{"formula": "cyclohexasulfur (sulfur)", "case": "-0.75% (11-20) biaxial strain", "xc": "HSE06+D3", "remark": "doubtful: two programs disagree under rev-vdW-DF2", "lattice constant c [Å]": 4.498, "measured": "unstrained S (rhombohedral, S6 rings, R-3): a = 10.818, c = 4.28 Å (298 K, X-ray diffraction)"}
{"formula": "NiS2", "sg": "R-3m", "xc": "rVV10", "remark": "doubtful", "lattice constant c [Å]": 16.23}
{"formula": "PbSnSr8O12", "sg": "R-3", "case": "+2% uniaxial deformation along [11-20]", "xc": "r²SCAN", "lattice constant c [Å]": 12.09, "density [g/cm³]": 5.755, "mean distance to the nearest neighbour [Å]": 2.292, "shortest distance from Sr to its first shell of neighbours [Å]": 2.476, "longest distance from Sr to its first shell of neighbours [Å]": 3.015, "mean transverse strain [%]": -0.544}
{"formula": "Sc2AsTe", "sg": "R-3m", "case": "+3% uniaxial deformation along [11-20]", "xc": "r²SCAN", "lattice constant c [Å]": 19.87, "density [g/cm³]": 5.216, "mean distance to the nearest neighbour [Å]": 2.770, "shortest distance from Sc to its first shell of neighbours [Å]": 2.700, "longest distance from Sc to its first shell of neighbours [Å]": 3.013, "mean transverse strain [%]": -0.743}
{"formula": "D1a Ni4Mo", "case": "+1% (110) biaxial strain", "xc": "r²SCAN", "lattice constant c [Å]": 3.557, "density [g/cm³]": 9.592, "mean distance to the nearest neighbour [Å]": 2.506, "shortest distance from Mo to its first shell of neighbours [Å]": 2.518, "longest distance from Mo to its first shell of neighbours [Å]": 2.552, "strain normal to the (110) plane [%]": -1.054, "measured": "unstrained Ni4Mo (tetragonal, I4/m): a = 5.724, c = 3.564 Å (X-ray diffraction)"}
{"formula": "ordered In0.25Ga0.75Ni", "sg": "R-3m", "case": "+4.5% uniaxial deformation along [11-20]", "xc": "r²SCAN", "lattice constant c [Å]": 20.62, "density [g/cm³]": 8.944, "mean distance to the nearest neighbour [Å]": 2.453, "shortest distance from Ga to its first shell of neighbours [Å]": 2.386, "longest distance from Ga to its first shell of neighbours [Å]": 2.604, "mean transverse strain [%]": -1.724}
{"formula": "hafnium silicon selenide", "sg": "P4/nmm", "case": "+1% (100) biaxial strain", "xc": "r²SCAN", "lattice constant c [Å]": 8.416, "density [g/cm³]": 8.648, "mean distance to the nearest neighbour [Å]": 2.686, "shortest distance from Si to its first shell of neighbours [Å]": 2.553, "longest distance from Si to its first shell of neighbours [Å]": 2.785, "strain normal to the (100) plane [%]": -0.710, "measured": "unstrained HfSiSe (P4/nmm): a = 3.63, c = 8.32 Å; unstrained HfSiSe (tetragonal, P4/nmm): density 8.65 g/cm³ (X-ray density)"}
{"formula": "Cu5Ir", "sg": "R32", "case": "-1.5% (10-10) biaxial strain", "xc": "r²SCAN", "lattice constant c [Å]": 12.48, "density [g/cm³]": 11.84, "mean distance to the nearest neighbour [Å]": 2.543, "shortest distance from Ir to its first shell of neighbours [Å]": 2.554, "longest distance from Ir to its first shell of neighbours [Å]": 2.602, "strain normal to the (10-10) plane [%]": 1.784}
{"formula": "rhombohedral perovskite lanthanum chromite", "case": "+1.5% (10-10) biaxial strain", "xc": "GGA-PBEsol", "lattice constant c [Å]": 13.32, "density [g/cm³]": 6.934, "mean distance to the nearest neighbour [Å]": 2.045, "shortest distance from La to its first shell of neighbours [Å]": 2.406, "longest distance from La to its first shell of neighbours [Å]": 2.844, "strain normal to the (10-10) plane [%]": -2.275, "measured": "unstrained LaCrO3 (R-3c): a = 5.53, c = 13.354 Å (diffraction); unstrained LaCrO3 (perovskite, Pnma): density 6.74 g/cm³"}
{"formula": "1T-tin diselenide", "case": "+1.5% (10-10) biaxial strain", "xc": "HSE06+D3", "lattice constant c [Å]": 6.517, "density [g/cm³]": 5.541, "mean distance to the nearest neighbour [Å]": 2.689, "shortest distance from Sn to its first shell of neighbours [Å]": 2.689, "longest distance from Sn to its first shell of neighbours [Å]": 2.715, "strain normal to the (10-10) plane [%]": -0.458, "measured": "unstrained SnSe2 (P-3m1): a = 3.811, c = 6.136 Å (diffraction); unstrained SnSe2 (trigonal, P-3m1): density 6.01 g/cm³"}
{"formula": "MoV4Si3", "sg": "Cmmm", "case": "2 GPa", "xc": "r²SCAN", "remark": "doubtful", "lattice constant c [Å]": 3.466}
{"formula": "Al2TaTi3C2", "sg": "P3m1", "case": "-0.75% (10-10) biaxial strain", "xc": "r²SCAN", "lattice constant c [Å]": 13.70, "density [g/cm³]": 6.061, "mean distance to the nearest neighbour [Å]": 2.295, "shortest distance from Ti to its first shell of neighbours [Å]": 2.094, "longest distance from Ti to its first shell of neighbours [Å]": 2.116, "strain normal to the (10-10) plane [%]": 0.351}
{"formula": "In3Co", "sg": "P4_2/mnm", "case": "+0.8% (100) biaxial strain", "xc": "r²SCAN", "lattice constant c [Å]": 7.135, "density [g/cm³]": 8.072, "mean distance to the nearest neighbour [Å]": 2.600, "shortest distance from In to its first shell of neighbours [Å]": 2.579, "longest distance from In to its first shell of neighbours [Å]": 2.731, "strain normal to the (100) plane [%]": -0.543, "measured": "unstrained In3Co (P42/mnm): a = 6.828, c = 7.091 Å (single crystal, single-crystal XRD)"}
{"formula": "C14H24Si2", "sg": "C2/m", "xc": "HSE06+D3", "remark": "doubtful: two programs disagree under rVV10", "lattice constant c [Å]": 5.585, "measured": "a = 14.083, b = 10.649, c = 5.723 Å (single crystal, 173 K, single-crystal X-ray diffraction, on the paper's own axes)"}
{"formula": "Mg5SSeTe3", "sg": "R3m", "case": "+2.4% uniaxial deformation along [1-100]", "xc": "HSE", "lattice constant c [Å]": 53.59, "density [g/cm³]": 3.409, "mean distance to the nearest neighbour [Å]": 2.625, "shortest distance from S to its first shell of neighbours [Å]": 2.440, "longest distance from S to its first shell of neighbours [Å]": 2.640, "mean transverse strain [%]": -0.756}
{"formula": "TiMo3", "sg": "R-3m", "case": "+1.5% biaxial strain in the (11-20) plane", "xc": "r²SCAN", "lattice constant c [Å]": 2.833, "density [g/cm³]": 8.763, "mean distance to the nearest neighbour [Å]": 2.698, "shortest distance from Mo to its first shell of neighbours [Å]": 2.698, "longest distance from Mo to its first shell of neighbours [Å]": 2.833, "strain normal to the (11-20) plane [%]": -1.469}